First-principles data

compound; symmetry; case; measured; method; remark; result
tantalum; Im3̄m; -; shear modulus 69.2 GPa (bcc), Young's modulus 186 GPa (wire), C11 260.9 GPa (single crystal, 300 K), C12 158 GPa (bcc, single crystal), C44 82.6 GPa (single crystal); DFT-PBEsol; -; "density of states within about 0.4 eV of the Fermi level 1.336 states/eV per atom; shear modulus (Hill average) 64.18 GPa; Young's modulus (Hill average) 174.4 GPa; elastic constant C11 277.3 GPa; elastic constant C12 169.3 GPa; elastic constant C44 72.03 GPa"
Cd₂HgS₄Zn; P4̄m2; Te_{S} defect (next to 2 Cd and 2 Hg), substituted fraction x = 1/16; -; DFT-PBEsol; -; substitution energy 0.6 eV
K₅AuP₂; P6₃/mmc; Rb-for-K substitution (next to 7 K and 4 P), site fraction 1/30; -; r2SCAN+D3(BJ); -; substitution energy 0.1 eV
PdZn₅; Amm2; -; -; DFT-PBEsol; -; volume 14 Å³/atom
Hf₂S₄Se₂Ti; -; neutral V_{S} defect (next to 3 Hf) in a sheet, 27-site supercell; -; optPBE-vdW; -; "net spin moment of the cell 0.039 μB; largest spin moment on one atom 0.032 μB"
Ba₅S₆Sn(010) surface; C2/m; 6.6 Å thick; -; r2SCAN+SOC; -; electron affinity 1.8 eV
BaLi₂SSe₃Si; Cm; Cl_{S} defect, substituted fraction x = 1/8; -; r2SCAN+D3(BJ); -; "net spin moment of the cell 1 μB; largest spin moment on one atom 0.311 μB"
Si₆Ti₂V; C222; -; -; SevenNet-0 (machine-learned potential); -; formation energy -0.6 eV/atom
AgAl₇Ca₂; P4mm; neutral V_{Al} defect (site 4 of 5), relative to the pure elements, supercell of 40 atoms; -; DFT (r2SCAN); -; formation energy 1.5 eV
Ca₂Ga₇SrZn₂; R3̄m; -; -; hybrid DFT (HSE06); -; volume 20 Å³/atom
CsBC2F8; P21/m; (010) surface, 7.5 Å film; -; N12; -; ionization energy 7.6 eV
Ba4Zn2PNAs2; Pm; -; -; DFT (r2SCAN); doubtful; mean electron effective mass 0.33 m_e
MoN₂Ti₃(110) surface; C2/m; 11.3 Å thick; -; DFT (r2SCAN); -; surface energy 2.6 J/m2
Ga5N2P2As; Imm2; -; -; DFT (r2SCAN); -; mean electron effective mass 0.11 m_e
hafnium disulfide; R3̄m; -; -; rev-vdW-DF2; -; volume 23 Å³/atom
N₂SbU₂(100) surface; I4/mmm; 7.6 Å thick; -; PBEsol+SOC; doubtful; surface energy 1.5 J/m2
TiPt7; I4/mmm; (100) surface, 3.9 Å film; -; DFT (LDA); doubtful; density of states within about 0.2 eV of the Fermi level 1.242 states/eV per atom
HfS₆Zr₂; P3̄1m; -; -; r2SCAN+D3(BJ); -; bulk modulus 39 GPa
Ga₄PtY(110) surface; Cmcm; 4.1 Å thick; -; hybrid DFT (HSE06); -; computed band gap 0.0 eV
CdTe₅Zn₄; Cm; -; -; r2SCAN+D4; -; volume 29 Å³/atom
AuCuGe₂Sr(100) surface; I4̄m2; 6.5 Å thick; -; DFT-PBEsol; -; surface energy 1.0 J/m2
Ag3Sn4; C2/m; -; -; DFT (r2SCAN); -; volume 23 Å³/atom
Mg2Ir5ZnB2; P4/mbm; Pt substituting for Ir (14-fold site), 1 in 20; -; hybrid DFT (HSE06); -; density of states within about 0.4 eV of the Fermi level 0.228 states/eV per atom
Te₃V₂; R3̄c; neutral vanadium self-interstitial, 30-site supercell; -; DFT-PBEsol; -; "density of states within about 0.4 eV of the Fermi level 0.760 states/eV per atom; spin polarisation near the Fermi level 8.33 %; net spin moment of the cell 2.094 μB; largest spin moment on one atom 1.917 μB"
IrRu3Pt2Ni2Si8; Cm; -; -; DFT-PBEsol; -; computed band gap 0.0 eV
H₂O₅SeV; P1̄; N_{O} defect (next to 1 Se and 2 V), substituted fraction x = 1/20; -; rVV10; -; "lattice constant a 5.849 Å; lattice constant b 6.125 Å; lattice constant c 6.370 Å; mean distance from the doped site to its 3 nearest neighbours 1.904 Å; change in volume per atom -0.536 %"
CaRuY₂; -; (110) surface slab, thickness: approx. 10 Å, indexing: ordered cell, substitution: Sr for outermost Ca; -; rev-vdW-DF2; -; density of states within about 0.2 eV of the Fermi level 0.995 states/eV per atom
Al₄Au₃Fe₂Rh₃; I4/mmm; -; -; MACE-MPA-0 (machine-learned potential); doubtful: it relaxed to a cell whose proportions differ from the given one's by over 8%; elastic Debye temperature 296.2 K
Ag2HgSe2; C2/m; neutral Se vacancy, 35-atom cell, from the pure elements; -; hybrid DFT (HSE06); doubtful: it includes the strain energy of another functional's geometry; formation energy 1.4 eV
Mg4IrPtSi2; P-6m2; (11-20) surface, 10.5 Å film; -; DFT (LDA); -; density of states within about 0.2 eV of the Fermi level 0.283 states/eV per atom
La₅PtZn₄; P4/mmm; -; -; HSE03; -; computed band gap 0.0 eV
Ir₂Nb₅Ta; P4̄m2; neutral Ir_{Ta} defect, relative to the pure elements, supercell of 32 atoms; -; DFT (r2SCAN); -; formation energy 0.1 eV